crystal, space group, case, theory, net magnetization [Bohr magnetons per atom], experiment
Ba2Cu2CoO2Se2, No. 139, -, SCAN+rVV10, 0.30, -
L12 MnNi3, Pm-3m, +0.8% biaxial strain in the (001) plane, rSCAN, 1.38, "unstrained MnNi3 (Cu3Au type, Pm-3m): saturation moment per atom = 1.1 μB (0 K, ordered)"
TiAgCu, No. 107, on the lattice of ZrAgCu, HSE06, 0.27, -
Sr2Cr3As2O2, I-4m2, at 8 GPa, LDA+U, 0.34, -
BaCo2Sb2, No. 69, -, HSE06, 0.69, -
CrFe2Si, No. 139, -, PBEsol, 0.50, "CrFe2Si (Fm-3m): saturation moment per atom = 0.525 μB (polycrystal, 5 K, SQUID magnetometry)"
CeAgGe, P63mc, -, rev-vdW-DF2, 0.33, -
MnBeZn2O4, I-42m, -, r2SCAN+rVV10, 0.62, -
Ti2CuAl3, No. 166, +1.5% biaxial strain in the (11-20) plane, PBEsol, 0.07, -
CrPd2Zn, No. 69, -, LDA, 0.00, -
CsVSSe2, No. 2, -, LDA, 0.07, -
FeIr5, No. 65, +2.4% uniaxial strain along [100], HSE06, 0.00, -